Task: estimate the LDA result for ordered KTa0.5Nb0.5O3 (R-3m) (remark: doubtful).
Answer: harmonic average of the effective mass of holes over crystal directions 1.417 mₑ

Task: estimate the EAM (force field) result for CoPtNi (Imm2) (+2% biaxial strain in the (001) plane).
Answer: energy relative to the unstrained structure 7.976 meV atom⁻¹ and direction-averaged in-plane stress σ_ip (positive for tension) 5.316 GPa

Task: estimate the PET-OMat-S (machine-learned potential) result for Rb2Se3 (Cmc2_1) (-0.75% uniaxial strain along [010]).
Answer: cell volume per atom 35.8 Å^3/atom
Experimentally, unstrained Rb2Se3 (Cmc21) has a volume of 34.02 Å³/atom (diffraction).

Task: estimate the MACE-MPA-0 (machine-learned potential) result for ordered Ge2.5Si0.5N4 (Pm) (+2% uniaxial strain along [001]).
Answer: cell volume per atom 12.4 Å^3/atom

Task: estimate the PBE result for TbMnSi (Pnma).
Answer: cell volume per atom 18.6 Å^3/atom
Experimentally, it has a volume of 18.98 Å³/atom (diffraction).

Q: What does PBEsol give for MnGeO3 ilmenite (at 5 GPa)?
A: The electron band mass is 0.33 mₑ.

Q: What does PBEsol give for L11 PtCu (R-3m) (+2% biaxial strain in the (0001) plane)?
A: The average DOS within approximately ±0.2 eV of the Fermi level is 0.500 states/eV per atom and the ⟨v_F⟩ is 6.401 10⁵ m/s.

Q: What does PET-OMAD-S+D3(BJ) (machine-learned potential) give for AlB3N4 (Imm2)?
A: The cell volume per atom is 10.2 Å^3/atom.

Task: estimate the LDA result for Pt3PdSi4 (Pm) (+2.25% biaxial strain in the (010) plane).
Answer: lattice constant a 5.664 Å, unit-cell edge length b 3.470 Å, length of lattice vector c 6.060 Å, mass density 11.21 g/cm³, mean NN distance 2.430 Å and shortest center-to-vertex distance in the Pt coordination polyhedron 2.420 Å

Task: estimate the MACE-MPA-0 (machine-learned potential) result for Heusler TaRu2Al.
Answer: cell volume per atom 14.8 Å^3/atom

Q: What does PBE give for CsRbCd2F6 (Fm-3m) (+1% uniaxial strain along [111])?
A: The electron band mass is 0.42 mₑ.

Task: estimate the MACE-MPA-0+D3(BJ) (machine-learned potential) result for ordered In0.5Ga0.5S0.5Se0.5 (R3m).
Answer: shear modulus (VRH average) 16.53 GPa, Hill-averaged Young's modulus 40.99 GPa, elastic tensor component C11 83.34 GPa, elastic tensor component C12 27.15 GPa, elastic tensor component C13 5.25 GPa and elastic tensor component C33 30.84 GPa

Task: estimate the LAK result for a sheet of Cd2SSe (remark: doubtful).
Answer: E_vac − E_CBM 4.16 eV

Task: estimate the PBE result for Ti2NbN3 (P-3m1) (+1.5% uniaxial strain along [0001]).
Answer: calculated band gap E_g 0.00 eV

Q: What does PBEsol give for cubic perovskite KTaO3 (remark: without LO-TO splitting)?
A: The highest optical phonon frequency at Γ is 533 cm⁻¹.
Experimentally, it has a highest zone-centre phonon of 838 cm⁻¹ (cubic perovskite, 295 K, infrared reflectance).

Task: estimate the MACE-MPA-0 (machine-learned potential) result for Zn2HgS2Se (Cm).
Answer: lowest optical phonon frequency at Γ (imaginary shown as negative) 39.79 cm⁻¹

Task: estimate the PBE result for CuAlSiSe4 (I-4) (-1.5% biaxial strain in the (001) plane).
Answer: lowest optical phonon frequency at Γ (imaginary shown as negative) 73.95 cm⁻¹

Q: What does PBEsol give for BaAl2SnO6 (P4/mmm) (at 12 GPa)?
A: The cell volume per atom is 10.0 Å^3/atom.

Task: estimate the AM05 result for LiLaMgAs2 (Pmmm) (at 5 GPa).
Answer: calculated band gap E_g 0.00 eV

Task: estimate the PBE result for NiAs-type CrSe (remark: not the ground state).
Answer: net magnetic moment μ 1.93 μB/atom

Task: estimate the PBEsol result for Sc3InAl2N6 (Cm) (+0.75% biaxial strain in the (001) plane).
Answer: electron band mass 0.49 mₑ

Task: estimate the r²SCAN result for CdSnSi2O7 (C2).
Answer: formation enthalpy -2.41 eV atom⁻¹

Task: estimate the PBEsol result for ordered Mg0.5Zn0.5O (P-4m2).
Answer: calculated lowest direct bandgap 2.030 eV
When Mg0.5Zn0.5O (alloy, P63mc) is measured, the band gap is 4.5 eV (film).

Q: What does PBEsol give for Nb3MoO6 (R3)?
A: The cell volume per atom is 11.1 Å^3/atom.

Q: What does GLLB-SC give for GeSi2O6 (C2/c)?
A: The harmonic average of the effective mass of holes over crystal directions is 2.445 mₑ.

Q: What does RPBE give for HfWO5 (I4mm)?
A: The calculated lowest direct bandgap is 1.678 eV.

Task: estimate the PET-OMAD-S (machine-learned potential) result for ordered Ta0.5Nb0.5P (Pmm2) (Pmm2 order with 38% unlike pairs).
Answer: cell volume per atom 15.5 Å^3/atom

Q: What does PET-OMat-S (machine-learned potential) give for HfNbGe2Si2 (C2) (-1% uniaxial strain along [010])?
A: The cell volume per atom is 16.2 Å^3/atom.

Q: What does MACE-MPA-0 (machine-learned potential) give for ordered GaP0.5As0.5 (Pmn2_1) (+1% biaxial strain in the (001) plane) (remark: without LO-TO splitting)?
A: The highest optical phonon frequency at Γ is 340 cm⁻¹.

Q: What does PBEsol give for NbMo (Pm-3m) (remark: without LO-TO splitting)?
A: The highest optical phonon frequency at Γ is 258 cm⁻¹.

Q: What does GFN1-xTB (tight binding) give for Si2CGe (P3m1) (+2% biaxial strain in the (10-10) plane)?
A: The cell volume per atom is 17.1 Å^3/atom.

Q: What does PBEsol give for In2GaSb2Bi (Imm2) (-4.5% uniaxial strain along [001])?
A: The lattice constant a is 4.651 Å, the unit-cell edge length b is 4.665 Å, the length of lattice vector c is 18.39 Å, the mass density is 6.258 g/cm³, the mean NN distance is 2.761 Å and the shortest center-to-vertex distance in the Ga coordination polyhedron is 2.699 Å.